Within r2SCAN meta-GGA, CoNi3Mn4 [Im-3m] is found to have a net spin moment of 2.4 μB/atom. cubic perovskite strontium ferrate(IV) (+1.5% uniaxial strain along [001]) was studied in WC, where its net spin moment equals 0.7 μB/atom. Experimentally, unstrained SrFeO3 (Pm-3m) has a saturation moment per atom of 0.7 μB (in a saturating field, 4 K, pulsed-field magnetization along [111]). Within DFT-LDA, MnFe2Al [Fm-3m] (on the lattice of MnFe2Ga) is found to have a net spin moment of 0.5 μB/atom. In experiments on unstrained MnFe2Al (Fm-3m), the saturation moment per atom is 0.295 μB (spontaneous magnetisation). Within r2SCAN+SOC, antiperovskite Mn4N [Pm-3m] (+1% uniaxial strain along [001]) is found to have a net spin moment of 2.8 μB/atom. Experimentally, unstrained Mn4N (Pm-3m) has a saturation moment per atom of 0.2 μB (0 K). Within DFT (PBEsol), Nd2W2O9 [P-1] is found to have a net spin moment of 0.5 μB/atom. Within r2SCAN+SOC, Cr2Pt3 [I4/mmm] (on the lattice of V2Pt3) (remark: doubtful) is found to have a net spin moment of 1.1 μB/atom. Within rMS-RPBEl, VPb2Cl6 [C2/m] is found to have a net spin moment of 0.3 μB/atom. Within AM05, L12 Co3Pt is found to have a net spin moment of 1.4 μB/atom. RhNiCuSn [F-43m] (on the lattice of RhNiCuGa) was studied in HSE06 hybrid DFT (remark: doubtful: the cells may be in different spin or electronic states, so their differences needn't come from the stated change), where its net spin moment equals 0.1 μB/atom. Within PBEsol+SOC, Na2Fe2OSe2 [I4/mmm] is found to have a net spin moment of 1.1 μB/atom. GdSiO [C2/m] (-1% uniaxial strain along [11-20]) was studied in DFT (PBEsol), where its net spin moment equals 0.0 μB/atom. Within DFT (PBEsol), IrCoCuAl [F-43m] is found to have a net spin moment of 0.3 μB/atom. Within r2SCAN meta-GGA, Zr3CoNi2Zn3 [P-62m] is found to have a net spin moment of 0.1 μB/atom. Rb2MoOBr5 [I4mm] was studied in DFT (PBEsol), where its net spin moment equals 0.1 μB/atom. Within LDA+SOC, TiAu2Zn [P4/mmm] (on the lattice of ScAu2Zn) is found to have a net spin moment of 0.2 μB/atom. Within DFT-LDA, Au2NiIn [I4/mmm] (on the lattice of Au2AgIn) is found to have a net spin moment of 0.0 μB/atom. MnGa4 [Im-3m] (+1% biaxial strain in the (111) plane) was studied in r2SCAN meta-GGA, where its net spin moment equals 0.0 μB/atom. FeCo2NiN [P4/mmm] (on the lattice of FeCo2PdN) was studied in PBEsol+SOC, where its net spin moment equals 1.2 μB/atom. Within r2SCAN+rVV10, Sr2MnO3 [Immm] (+0.5% uniaxial strain along [010]) is found to have a net spin moment of 0.6 μB/atom. Pd4Ni [I4/mmm] (+2% uniaxial strain along [110]) was studied in DFT-LDA, where its net spin moment equals 0.4 μB/atom. Fr2MoAuI6 [Fm-3m] was studied in B1WC, where its net spin moment equals 0.3 μB/atom. Within r2SCAN meta-GGA, Ti3RhAl3Sn2 [P-62m] (on the lattice of Sc3RhAl3Sn2) is found to have a net spin moment of 0.3 μB/atom. Within DFT-LDA, Ca2MnO3 [P-3m1] is found to have a net spin moment of 0.8 μB/atom. Within B1WC, Fr2MoAgI6 [Fm-3m] is found to have a net spin moment of 0.3 μB/atom.